Calculated properties

[MACE-MPA-0 (machine-learned potential)] monoclinic ordered Hf0.25Ti0.75Si (space group #11), +3% (001) biaxial strain: cell volume per atom = 16 Å^3/atom
[PBE+D3] hexagonal Si3P4 (space group #176), under 0.5 GPa pressure: cell volume per atom = 21 Å^3/atom
[DFT-PBEsol] orthorhombic Co2PtPd2Ni3 (space group #25): cell volume per atom = 12 Å^3/atom
[PET-OMAD-S (machine-learned potential)] rhombohedral Li2ZrMoO6 (space group #146), under 2.5 GPa pressure: cell volume per atom = 10 Å^3/atom
[SCAN] TaNbC (space group P3m1): cell volume per atom = 14 Å^3/atom
[PET-OMat-S+D3(BJ) (machine-learned potential)] monoclinic KCO2 (space group #12): cell volume per atom = 15 Å^3/atom [lab value: KCO2 (Pbam): volume = 14.35 Å³/atom (diffraction)]
[SevenNet-l3i5 (machine-learned potential)] tetragonal SrAl2SnO6 (space group #121): cell volume per atom = 11 Å^3/atom
[DFT-PBEsol] monoclinic InGa3Al2N6 (space group #8), +2% (001) biaxial strain: cell volume per atom = 12 Å^3/atom
[DFT-PBEsol] tetragonal ScCrGa2 (space group #123) (remark: not the ground state): cell volume per atom = 16 Å^3/atom
[DFT-PBE] In2PSb (space group P3m1): cell volume per atom = 31 Å^3/atom
[DFT-PBEsol] monoclinic ZrTa2C3 (space group #12), +1.5% (001) biaxial strain: cell volume per atom = 12 Å^3/atom
[DFT-PBEsol] monoclinic Hf2ZrCN2 (space group #5), ordered, space group C2: cell volume per atom = 12 Å^3/atom
[DFT-PBEsol] tetragonal InGa2N3 (space group #119), uniaxial [001] strain of +1%: cell volume per atom = 13 Å^3/atom
[DFT-PBEsol] orthorhombic MnCoNi2 (space group #47), +1% (010) biaxial strain: cell volume per atom = 11 Å^3/atom
[MACE-MPA-0 (machine-learned potential)] TiTaO4 (space group P-4m2): cell volume per atom = 11 Å^3/atom
[DFT-PBE] NiCoIn (space group P63/mmc): cell volume per atom = 14 Å^3/atom
[DFT-r2SCAN] orthorhombic Ca2Ge: cell volume per atom = 28 Å^3/atom [lab value: Ca2Ge (P63mc): volume = 31.39 Å³/atom (diffraction)]
[rev-vdW-DF2] trigonal HfSi3C2Ge2 (space group #156), under 6 GPa pressure: cell volume per atom = 14 Å^3/atom
[DFT-r2SCAN] hcp Sc (space group #194), +2.25% (10-10) biaxial strain: cell volume per atom = 26 Å^3/atom [lab value: unstrained Sc (P63/mmc): volume = 25.00 Å³/atom (diffraction)]
[DFT-PBEsol] Ta2NbWO8 (space group P-1): cell volume per atom = 12 Å^3/atom
[DFT-PBE] Na2TaNbO6 (space group R-3), -1% uniaxial strain along [0001]: cell volume per atom = 12 Å^3/atom
[DFT-PBE] Pb2TiHfO6 (space group P4/mmm) (remark: doubtful): cell volume per atom = 14 Å^3/atom
[rev-vdW-DF2] NiBr2 (space group P-3m1), started as C2/m: cell volume per atom = 23 Å^3/atom [lab value: NiBr2 (R-3m): volume = 24.21 Å³/atom (diffraction)]
[DFT-r2SCAN] AgIn (space group Pm-3m): cell volume per atom = 21 Å^3/atom